According to GGA-PBE, LaTaO4 (P-4m2, tetragonal) has a calculated minimum direct band gap of 2.769 eV.
At the r²SCAN level, Sn2ZnO3 (C2/m, monoclinic) (+3% biaxial strain in the (001) plane, other dimensions held) shows a calculated minimum direct band gap of 2.054 eV.
At the HSE06@PBE level, ZnSn3O4 (P4mm, tetragonal) (at 3 GPa) shows a calculated minimum direct band gap of 1.729 eV.
At the r2SCAN+rVV10 level, brannerite-type ZnV2O6 (C2/m, monoclinic) (at 8 GPa) shows a calculated minimum direct band gap of 2.344 eV. Experimentally, ZnV2O6 (C2/m) at ambient pressure has a smallest direct gap of 2.6 eV (powder, diffuse reflectance).
According to r²SCAN, CdZnTe2 (P3m1, trigonal) (+1.6% biaxial strain in the (0001) plane) has a calculated minimum direct band gap of 1.417 eV.
According to vdW-DF2, α-quartz SiO2 (P3121) has a calculated minimum direct band gap of 5.835 eV. In the lab, SiO2 (P42/mnm) shows an optical gap of 8.75 eV (single crystal, 290 K, optical absorption threshold).
At the GGA-PBEsol level, ScInN2 (R-3m, rhombohedral) (+0.8% uniaxial strain along [0001]) shows a calculated minimum direct band gap of 2.478 eV.
At the GGA-PBEsol level, La2ScInO6 (P4/mmm, tetragonal) shows a calculated minimum direct band gap of 2.805 eV.
According to PW91, ScCu2GaO4 (P312, trigonal) has a calculated minimum direct band gap of 1.675 eV.
At the GW (G0W0@PBE) level, WCrO6 (Pm) shows a calculated minimum direct band gap of 4.266 eV.
At the vdW-DF-cx level, SnAl2SiO6 (R3, rhombohedral) shows a calculated minimum direct band gap of 2.360 eV.
At the HSE06@PBE level, a 2D sheet of WSeS shows a calculated minimum direct band gap of 2.178 eV.